1. tetragonal Hf₃GeO₈ in I4̄2m, #121: HSE06 calculated least direct gap 6.59 eV, calculated band gap with spin-orbit coupling 6.39 eV
2. monoclinic calcium chromium niobium oxide (Ca₂CrNbO₆) in P2₁/c, #14, (111̄)-oriented surface: PBEsol surface energy 1.34 J/m2
3. monoclinic ordered AgInSe₁.₅S₀.₅ in C2, #5: r2SCAN shear modulus 14 GPa, Young's modulus 38 GPa
4. monoclinic copper tantalum oxide (CuTaO₃) in C2/m, #12, (001)-oriented surface: HSE06, as a correction to r2SCAN+rVV10 (remark: about 0.5 eV more on a face of like energy; a learned potential puts a cut that couldn't be used 0.13 J/m² lower) ionisation energy by HSE06 6.20 eV, electron affinity by HSE06 at the most stable face 3.28 eV
5. tetragonal strontium bismuth iodide (Sr₈Bi₅I) in I4̄, #82: r2SCAN+rVV10 volume 37.1 Å³/atom
6. orthorhombic thallium copper tin sulfide (Tl₂Cu₂SnS₄) in Fmm2, #42: r2SCAN+rVV10 volume 22.0 Å³/atom [measured: Tl2Cu2SnS4 (Ibam): volume 22.58 Å³/atom (175 K, diffraction)]
7. orthorhombic La₂CoO₄: r2SCAN elongation of the equilibrium shape 1.09, flatness of the equilibrium shape 1.06, share of the equilibrium shape on its main form of face 32 %, mean surface energy of the equilibrium shape 1.02 J/m², formation energy of a 5 nm particle -2.834 eV per atom, sphericity of the equilibrium shape 0.95
8. Sc2GeTe4 in C2/m: vdW-DF-cx density 5.53 g/cm³, energy above competing phases 40 meV/atom
9. orthorhombic ZnSnN2 in Pna21, (120) surface: r2SCAN semilocal electron affinity 4.99 eV, semilocal ionisation energy 5.51 eV
10. rhombohedral barium scandium oxide (Ba₃Sc₄O₉) in R3̄, #148, gap: HSE06, wavelength: 589, thickness: 500: r2SCAN with independent particles and HSE06's gap spread of the onset of absorption between polarisations 0.05 eV, absorption coefficient at 589 nm 0.00 per μm, limiting solar efficiency of a film 500 nm thick 0.0 %, electronic permittivity by independent particles 4.02, Abbe number 36.6
11. triclinic GeVO(PO₄) in P1̄, #2: HSE06 formation energy -2.22 eV/atom
12. rhombohedral nickel silicide (NiSi₆₄) in R3̄m, #166, (101̄1)-oriented surface, spin polarisation off: r2SCAN surface energy 1.45 J/m2
13. M-fergusonite SmNbO₄: r2SCAN+rVV10 formation energy -3.49 eV/atom
14. rhombohedral ZnGaPS in R3m, #160: an optimally tuned hybrid (PBE-based) tuned share of exact exchange at short range 24.5 %, spread of the Wannier function that it's tuned on 3.11 Å²
15. orthorhombic Cu₂CdSiSe₄ in Pmn2₁, #31: an optimally tuned hybrid with spin-orbit coupling calculated band gap 1.76 eV
16. triclinic ZnGeC₈O₈N₁₂H₂₀Cl₄ in P1̄, #2: HSE06+D3 calculated band gap 5.23 eV
17. monoclinic Ag₂CdSiTeSe₃ in Cm, #8: DD-RSH-CAM with spin-orbit coupling calculated band gap 1.50 eV
18. orthorhombic yttrium tungsten boride (YWB₄) in Immm, #71: r2SCAN density 8.72 g/cm³, energy above competing phases 224 meV/atom, cohesive energy 6.55 eV/atom, states at Fermi level 0.30 per eV per atom
19. tetragonal intermetallic LaY₇Pd₄₀Sn₈ in I4/mmm, #139: r2SCAN formation energy -0.71 eV/atom
20. hexagonal calcium gallium nitride (Ca₃GaN₃) in P6₃/m, #176: an optimally tuned hybrid (PBE-based, with a spin-orbit correction) calculated excess of the least direct gap over the band gap, by the optimally tuned hybrid 0.26 eV
21. monoclinic ordered CuGaSe₁.₅S₀.₅ in C2, #5: HSE06 calculated least direct gap 1.54 eV [measured: CuGaSe1.5S0.5 (alloy, I-42d): optical gap 1.67 eV (absorption)]
22. trigonal thallium palladium selenide (TlPd₂Se₃) in P3̄m1, #164: PBEsol formation energy -0.39 eV/atom
23. trigonal gallium aluminum oxide (Ga₄Al₂O₉) in P3̄c1, #165, carriers: holes: HSE06 with spin-orbit coupling where it matters, averaged at 300 K, over all directions mean hole mass in HSE06 2.20 mₑ
24. orthorhombic lithium magnesium vanadium oxide (LiMgVO₄) in Cmcm, #63: HSE06 calculated least direct gap 5.21 eV [measured: band gap 3.43 eV (powder, UV-Vis diffuse reflectance)]